Calculated properties

According to G₀W₀@HSE06, inverse spinel zinc orthostannate (Imma) (start: HSE06) has a least direct gap by G0W0 from HSE06 of 3.74 eV and an excess of the least direct gap over the band gap by G0W0 from HSE06 of 0.05 eV.
According to G₀W₀@HSE06, InS (I4/mmm) (start: HSE06) has a least direct gap by G0W0 from HSE06 of 1.86 eV and an excess of the least direct gap over the band gap by G0W0 from HSE06 of 1.06 eV. Experimentally, InS (orthorhombic, Pnnm) has a smallest direct gap of 2.58 eV (single crystal, 10 K, optical absorption).
According to G₀W₀@HSE06, Zn2SnGeAs4 (I-4) (start: HSE06) has a least direct gap by G0W0 from HSE06 of 1.04 eV and an excess of the least direct gap over the band gap by G0W0 from HSE06 of 0.00 eV.